Calculated properties

We ran PET-MAD-S 1.6 (machine-learned potential) on Pb4Si4Ge5C3 [Imm2] and found that its mean atomic volume is 21 Å^3/atom. When CsKTeCl4I2 [I-4m2] is calculated with WC, the mean atomic volume is 35 Å^3/atom. We ran r2SCAN on In2Pd4SnSbBi2 [Cm] and found that its mean atomic volume is 23 Å^3/atom. When Ca2AuP [Cm] is calculated with PBEsol+D3(BJ), the mean atomic volume is 25 Å^3/atom. We ran HSE06 on ordered RuSi0.75Ge0.25 [R3] and found that its mean atomic volume is 13 Å^3/atom. We ran PET-MAD-S 1.6+D3(BJ) (machine-learned potential) on Fr2ThI6 [P-3m1] and found that its mean atomic volume is 49 Å^3/atom. When Pt12Sn3Pb [Im-3m] is calculated with vdW-DF2, the mean atomic volume is 19 Å^3/atom. When Ta5VRhNi [Pmm2] is calculated with PBEsol, the mean atomic volume is 16 Å^3/atom. When Ti2Si [I4/mcm] is calculated with PBEsol, the mean atomic volume is 15 Å^3/atom. When Nb3V3Fe2 [Fmmm] is calculated with PBEsol, the mean atomic volume is 14 Å^3/atom. When Sc4InGaN2 [P-6m2] is calculated with r2SCAN, the mean atomic volume is 16 Å^3/atom. When Y4Ni2AlGa [P4/mmm] is calculated with SevenNet-l3i5 (machine-learned potential), the mean atomic volume is 21 Å^3/atom. We ran PBEsol on BaCuAgO2 [C2/c] and found that its mean atomic volume is 17 Å^3/atom. When LiLuRhSb [Imm2] is calculated with SevenNet-0 (machine-learned potential), the mean atomic volume is 18 Å^3/atom. When AlInGa6Te6S2 [Cm] is calculated with r2SCAN+D3(BJ), the mean atomic volume is 29 Å^3/atom. When In2GaBNP3 [P1] is calculated with r2SCAN, the mean atomic volume is 18 Å^3/atom. We ran r2SCAN on Co5Pd [P-3m1] and found that its mean atomic volume is 12 Å^3/atom. We ran PBEsol on FrAgSnCl4F2 [C2] and found that its mean atomic volume is 29 Å^3/atom. When Sc4AsTeSe3 [Cm] is calculated with HSE06, the mean atomic volume is 23 Å^3/atom. When MgAg2TeSe4 [Imma] is calculated with PBEsol, the mean atomic volume is 22 Å^3/atom. We ran r2SCAN+rVV10 on MnC2O6 [R-3] and found that its mean atomic volume is 10 Å^3/atom. As measured, MnC2O6 (C2/c) has a volume of 14.68 Å³/atom (diffraction). When RbKNaLiTe2 [Pmm2] is calculated with r2SCAN, the mean atomic volume is 34 Å^3/atom. When MgCd3Se4 [P-43m] is calculated with HSE06, the mean atomic volume is 28 Å^3/atom. When Ta5Co [C2/m] is calculated with PBEsol, the mean atomic volume is 16 Å^3/atom. When La3Pt4ZnCd3 [Cm] is calculated with r2SCAN, the mean atomic volume is 22 Å^3/atom. When AuRhGeS4 [Imma] is calculated with HSE06, the mean atomic volume is 18 Å^3/atom. When Hf2Ta3WSn2 [Pm] is calculated with PET-OMat-S (machine-learned potential), the mean atomic volume is 20 Å^3/atom. We ran HSE06 on Ag2HgGeSSe3 [Cm] and found that its mean atomic volume is 26 Å^3/atom. We ran PBEsol on LaIrSbO [P4/nmm] and found that its mean atomic volume is 19 Å^3/atom. When BeZnTeSe [Pmc21] is calculated with r2SCAN, the mean atomic volume is 22 Å^3/atom. When Sn5CdTe3Se3 [P1] is calculated with PET-MAD-S 1.6 (machine-learned potential), the mean atomic volume is 30 Å^3/atom. When Mo2WMn6Si3 [C2/m] is calculated with PBEsol, the mean atomic volume is 12 Å^3/atom.